{"compound": "C11H7N", "space_group": "No. 4", "system": "pressurized to 6 GPa", "observed": "C11H7N (P21) at ambient pressure: volume 10.20 Å³/atom (100 K, diffraction)", "method": "r2SCAN+D3(BJ)-ATM", "average volume per atom [Å3/atom]": 8}
{"compound": "FePt3Pd3", "space_group": "Cm", "method": "EAM (force field)", "average volume per atom [Å3/atom]": 14}
{"compound": "Ta-Sn compound TaSn2", "space_group": "No. 70", "observed": "volume 22.04 Å³/atom (diffraction)", "method": "r²SCAN", "average volume per atom [Å3/atom]": 22}
{"compound": "Sn2S3Se", "space_group": "No. 1", "method": "rev-vdW-DF2", "average volume per atom [Å3/atom]": 24}
{"compound": "In2GaSe2S", "space_group": "No. 156", "system": "pressurized to 1.5 GPa", "method": "rev-vdW-DF2", "average volume per atom [Å3/atom]": 26}
{"compound": "krypton", "space_group": "No. 225", "method": "rVV10", "average volume per atom [Å3/atom]": 42}
{"compound": "La-Zn-Pb compound La5ZnPb3", "space_group": "No. 193", "system": "+1.6% equibiaxial strain in (0001)", "method": "r²SCAN", "average volume per atom [Å3/atom]": 33}
{"compound": "A15 V3Au", "space_group": "Pm-3n", "system": "+1% uniaxial strain along [001]", "observed": "unstrained V3Au (Pm-3m): volume 15.57 Å³/atom (diffraction)", "method": "r²SCAN", "average volume per atom [Å3/atom]": 14}
{"compound": "Au-Hg compound AuHg5", "space_group": "No. 11", "method": "r²SCAN", "average volume per atom [Å3/atom]": 24}
{"compound": "Hf-Ni-Zn compound Hf4Ni3Zn", "space_group": "No. 123", "method": "SevenNet-l3i5 (machine-learned potential)", "average volume per atom [Å3/atom]": 17}
{"compound": "SnC6Si", "space_group": "No. 38", "system": "-1% [010] uniaxial strain", "method": "rev-vdW-DF2", "average volume per atom [Å3/atom]": 16}
{"compound": "CdHg2ZnS4 (cadmium mercury zinc sulfide)", "space_group": "No. 42", "method": "SevenNet-0 (machine-learned potential)", "average volume per atom [Å3/atom]": 25}
{"compound": "niobium monoselenide", "space_group": "No. 129", "method": "GGA-PBEsol", "average volume per atom [Å3/atom]": 18}
{"compound": "beta-molybdenum monoboride", "space_group": "No. 63", "system": "+1.6% [010] uniaxial strain", "observed": "unstrained MoB (I41/amd): volume 10.23 Å³/atom (diffraction)", "method": "r2SCAN+D3(BJ)-ATM", "average volume per atom [Å3/atom]": 10}
{"compound": "NbAg5Zn4", "space_group": "P4/mmm", "method": "r²SCAN", "average volume per atom [Å3/atom]": 16}
{"compound": "Ta2RhAuCo2Cd2", "space_group": "No. 115", "method": "PET-OMat-S (machine-learned potential)", "average volume per atom [Å3/atom]": 16}
{"compound": "HfH4 (hafnium hydride)", "space_group": "No. 15", "system": "pressurized to 2 GPa", "method": "r2SCAN+D3(BJ)", "average volume per atom [Å3/atom]": 6}
{"compound": "Ti3ZrO (titanium zirconium oxide)", "space_group": "No. 221", "method": "GGA-PBEsol", "average volume per atom [Å3/atom]": 15}
{"compound": "B2 NiMn", "space_group": "Pm-3m", "system": "-0.5% biaxial strain in the (001) plane", "observed": "unstrained NiMn (Pm-3m): volume 13.23 Å³/atom (diffraction)", "method": "OFR2", "average volume per atom [Å3/atom]": 12}
{"compound": "Ca2MnCrF10 (calcium manganese chromium fluoride)", "space_group": "No. 2", "system": "pressurized to 6 GPa", "method": "SevenNet-l3i5+D3(BJ) (machine-learned potential)", "average volume per atom [Å3/atom]": 12}
{"compound": "Hf3Pd2Al3", "space_group": "P-62m", "method": "GGA-PBEsol", "average volume per atom [Å3/atom]": 18}
{"compound": "BaSrSn2Cl12", "space_group": "R-3m", "method": "GGA-PBEsol", "average volume per atom [Å3/atom]": 32}
{"compound": "Sc-Ir-Zn compound Sc4Ir2Zn", "space_group": "No. 166", "method": "N12", "average volume per atom [Å3/atom]": 18}
{"compound": "AuGe4GaSb4", "space_group": "No. 3", "system": "pressurized to 3 GPa", "method": "r²SCAN", "remark": "doubtful: this method may have relaxed the cell to another structure than the given one", "average volume per atom [Å3/atom]": 23}